First-principles data

Task: estimate the HSE06 hybrid DFT result for garnet-type Na3Li3Fe2F12.
Answer: optical permittivity ε_opt 2.03, refractive index (RI) 1.42, birefringence Δn 0.000, sub-bandgap reflectance 0.031 and αe 14.2 Å³ per formula unit

Task: estimate the r2SCAN and r2SCAN+rVV10 result for Al4Sb3As [#215].
Answer: optical permittivity ε_opt 9.79, ionic dielectric constant ε_ion 1.51, refractive index (RI) 3.13, birefringence Δn 0.000, sub-bandgap reflectance 0.266 and αe 39.1 Å³ per formula unit

In experiments on Bi2Te2Se (R-3m), the highest zone-centre phonon is 154.7 cm⁻¹ (4 K, Raman scattering).
Task: estimate the r2SCAN+rVV10 result for Bi2Te2Se [#11] (remark: without LO-TO splitting).
Answer: highest phonon wavenumber at q = 0 (without LO–TO splitting) 163 cm⁻¹

Task: estimate the r2SCAN meta-GGA result for the O(1s) photoemission peak of strontium metaniobate (SrNb2O6) [#12] (reference: IrO2, in space group 136).
Answer: BE relative to the VBM 527.67 eV, core-level shift (CLS) -2.33 eV, initial-state contribution to the core-level shift -3.78 eV and core-hole screening contribution to the binding energy shift 1.45 eV